Q: What does r²SCAN give for B1 zinc oxide (+0.5% uniaxial strain along [001])?
A: The lowest Γ-point phonon frequency excluding acoustic modes (imaginary reported as negative) is 222.8 cm⁻¹.

Q: What does HSE give for BaCuNiGa [R3m, rhombohedral]?
A: The mean density of states in a window of roughly ±0.2 eV centred on EF is 0.580 states/eV per atom and the mean Fermi speed is 4.949 10⁵ m/s.

Task: estimate the r²SCAN result for TaRuP [F-43m, cubic].
Answer: atomic volume 16 Å3/atom

Q: What does PET-MAD-S 1.6+D3(BJ) (machine-learned potential) give for HfTi2S6 [P-31m, trigonal] (-1% biaxial strain in the (0001) plane)?
A: The strain energy per atom is 2.137 meV atom⁻¹ and the mean in-plane stress (negative in compression) is -1.728 GPa.

Q: What does HISS give for InGeSb [P213, cubic]?
A: The calculated band gap is 0.0 eV.

Task: estimate the PBEsol+SOC result for IrB [P63/mmc].
Answer: mean density of states in a window of roughly ±0.2 eV centred on EF 0.144 states/eV per atom

Q: What does BLYP give for Li2O [Fm-3m] (+1.5% uniaxial strain along [001])?
A: The atomic volume is 8 Å3/atom.
In experiments on unstrained Li2O (Fm-3m), the volume is 8.26 Å³/atom (diffraction).

Task: estimate the GGA-PBEsol result for Cd4Zn2Al [I4/mmm].
Answer: mean density of states in a window of roughly ±0.2 eV centred on EF 0.356 states/eV per atom

Task: estimate the r²SCAN result for AgZn2AlO4 [I-42m, tetragonal].
Answer: electron effective mass m* 0.27 m_e

Q: What does HSE give for Ta10MoW [C2/m, monoclinic] (-0.75% biaxial strain in the (001) plane)?
A: The calculated band gap is 0.0 eV.

Q: What does HSE give for Ni3AuIn4 [Im-3m]?
A: The mean density of states in a window of roughly ±0.2 eV centred on EF is 0.228 states/eV per atom.

Q: What does GGA-PBEsol give for CaAl2S4 [I422]?
A: The C33 is 147.0 GPa, the C44 is 26.47 GPa, the isotropic Poisson ratio (VRH) is 0.254, the speed of sound (longitudinal, polycrystalline) is 5.613 km/s, the polycrystalline transverse sound velocity is 3.224 km/s and the elastic Debye temperature θD is 385.3 K.

Q: What does r²SCAN give for KAsTe2 [R3m, rhombohedral]?
A: The harmonic mean of the directional hole effective masses is 0.843 m_e.

Task: estimate the MACE-MPA-0 (machine-learned potential) result for TiSi2C3 [P3m1, trigonal].
Answer: lowest Γ-point phonon frequency excluding acoustic modes (imaginary reported as negative) 137.8 cm⁻¹

Task: estimate the GGA-PBEsol result for Cd2TeO [P-4m2, tetragonal].
Answer: mean density of states in a window of roughly ±0.4 eV centred on EF 0.245 states/eV per atom

Q: What does SevenNet-0 (machine-learned potential) give for Co2Zn2Ge [P-3m1, trigonal]?
A: The lowest Γ-point phonon frequency excluding acoustic modes (imaginary reported as negative) is 95.29 cm⁻¹.

Q: What does BEEF-vdW give for RuAu3 [Pm-3m, cubic]?
A: The lowest Γ-point phonon frequency excluding acoustic modes (imaginary reported as negative) is 79.18 cm⁻¹.

Q: What does EV93 give for Ag2LiAsTe2Se2 [C2, monoclinic]?
A: The harmonic mean of the directional hole effective masses is 0.304 m_e.

Task: estimate the r²SCAN result for CsZnBiF6 [P312, trigonal] (-1% biaxial strain in the (10-10) plane) (remark: without LO-TO splitting).
Answer: highest phonon wavenumber at q = 0 (without LO–TO splitting) 437 cm⁻¹

Q: What does GGA-PBEsol give for RbIO3 (rubidium iodate) [Pmn21, orthorhombic] (remark: without LO-TO splitting)?
A: The highest phonon wavenumber at q = 0 (without LO–TO splitting) is 764 cm⁻¹.

Task: estimate the r²SCAN result for BeCdO2 [Pmn21, orthorhombic].
Answer: cell parameter a 3.000 Å, unit-cell edge length c 4.034 Å, calculated density 6.231 g/cc, mean nearest-neighbour distance 1.763 Å and d_min(Cd–any atom) 2.169 Å

Task: estimate the HSE result for Zn3Ga2 [P-3m1, trigonal].
Answer: ΔHf 0.1 eV per atom

Task: estimate the HISS result for RhO2F6 [P-1, triclinic].
Answer: largest atomic spin magnetic moment 1.304 μB

Task: estimate the AM05 result for HfRuIr6 [P4/mmm, tetragonal].
Answer: atomic volume 14 Å3/atom

Task: estimate the GGA-PBEsol result for RbNaTe [P4/nmm, tetragonal].
Answer: atomic volume 36 Å3/atom

Task: estimate the HSE12 result for Mg2TiSe4 [Fd-3m, cubic] (at 1.5 GPa).
Answer: calculated band gap 2.5 eV

Q: What does r²SCAN give for V2Mn3Al [Cmmm, orthorhombic] (+1.6% uniaxial strain along [100], other dimensions held) (remark: doubtful)?
A: The mean nearest-neighbour distance is 2.595 Å, the shortest bond length from Mn to its first coordination sphere is 2.568 Å and the longest Mn–neighbour distance in the first coordination sphere is 3.055 Å.

Task: estimate the SevenNet-l3i5 (machine-learned potential) result for Hf3Nb5Ru4 [I4/mmm, tetragonal] (-2% uniaxial strain along [001]).
Answer: lowest Γ-point phonon frequency excluding acoustic modes (imaginary reported as negative) -26.88 cm⁻¹

Task: estimate the GGA-PBEsol result for ZnSnP2 (zinc tin phosphide) [P-4m2, tetragonal].
Answer: ΔHf -0.2 eV per atom
In experiments on ZnSnP2 (I-42d), the formation enthalpy is -86.6 kJ/mol.

Task: estimate the r2SCAN+D4 result for BAl5N4P2 [P3m1, trigonal].
Answer: mean density of states in a window of roughly ±0.4 eV centred on EF 0.057 states/eV per atom

Task: estimate the WC result for BaCaMo2O8 [I-4, tetragonal].
Answer: bulk modulus 71 GPa

Q: What does PET-OMat-S (machine-learned potential) give for Nb2CN [P3m1, trigonal]?
A: The ΔHf is -0.4 eV per atom.